| crystal | space group | expt. | functional | remark | result |
|---|---|---|---|---|---|
| CoPTa₄ | No. 124 | - | r2SCAN | - | K0 236 GPa |
| Al₃Au₂NiSc₂Zr | No. 38 | - | r2SCAN | - | stiffness matrix element C11 143 GPa; stiffness matrix element C12 113 GPa; stiffness matrix element C13 114 GPa; stiffness matrix element C22 188 GPa; stiffness matrix element C23 82.1 GPa; stiffness matrix element C33 181 GPa |
| Ag₂Br₈RuTl | No. 10 | - | r2SCAN+rVV10 | - | density ρ 5.83 g/cc |
| BaMoF6 | R-3 | - | HSE06 | - | maximum absolute site-projected moment within Mo spheres 1.12 Bohr magnetons |
| Ho₅Tl₃ | No. 193 | - | r2SCAN | - | nearest-neighbour Ho–Tl distance 3.12 Å |
| PdZr₅ | No. 123 | - | r2SCAN | metallic, and in good metals electrons carry most of the heat | Pugh's ratio B/G 2.84; speed of longitudinal sound waves 4.60 km/s; transverse wave speed cT 2.25 km/s; mean sound velocity vm 2.53 km/s; TD 270 K; minimum lattice thermal conductivity κ_min 0.65 W/m-K |
| Co₃Ga₈Pt₂ | No. 65 | - | r2SCAN | metallic, and in good metals electrons carry most of the heat | Pugh's ratio B/G 2.58; speed of longitudinal sound waves 4.71 km/s; transverse wave speed cT 2.38 km/s; mean sound velocity vm 2.67 km/s; TD 323 K; minimum lattice thermal conductivity κ_min 0.87 W/m-K |
| CoCrO₆Pa | No. 2 | - | r2SCAN+U | - | number of 5f electrons per protactinium atom in filled states 1.5; occupied Pa 5f band center relative to the valence band maximum -2.59 eV; number of 2p electrons per oxygen atom in filled states 4.7; occupied O 2p band center relative to the valence band maximum -3.35 eV |
| InPdTm | No. 189 | - | r2SCAN | metallic, and in good metals electrons carry most of the heat | κe (Wiedemann–Franz, 300 K) 16 W/m-K; Pugh's ratio B/G 3.12; speed of longitudinal sound waves 3.74 km/s; transverse wave speed cT 1.77 km/s; mean sound velocity vm 1.99 km/s; TD 215 K; minimum lattice thermal conductivity κ_min 0.53 W/m-K |
| D022-Ga₃Ti | - | - | r2SCAN | - | mean imaginary part of the interband dielectric function from 800 to 2500 nm 16 |
| AgV2O6 | P-1 | - | r2SCAN | - | nearest-neighbour V–O distance 1.66 Å; nearest-neighbour Ag–O distance 2.10 Å |
| I₂Rb₅Te₂ | No. 64 | - | r2SCAN+rVV10 | - | distance between nearest tellurium atoms 3.45 Å; nearest-neighbour Rb–Te distance 3.66 Å; nearest-neighbour Rb–I distance 3.69 Å |
| Pb2SiS4 | P21/c | - | r2SCAN shifted to the HSE06 gap | - | n∞ 2.62; ε∞ 6.86; index of refraction at 589 nm 2.82; long-wavelength birefringence 0.098; birefringence Δn at 589 nm 0.132; νd 9.9 |
| ScZr2TiN4 | P2/m | - | r2SCAN | - | maximum ρλ over the transport axes 10.3 ×10⁻¹⁶ Ω m² |
| Ce₂CoSi₃ | No. 191 | volume = 19.89 Å³/atom (diffraction) | r2SCAN | - | volume per atom 20 Å^3/atom |
| In₂NaO₆Sb | No. 146 | - | HSE06 | - | calculated Eg (direct) 3.29 eV; calculated E_gap with SO coupling 3.20 eV; calculated smallest direct gap including spin–orbit coupling (SOC) 3.28 eV |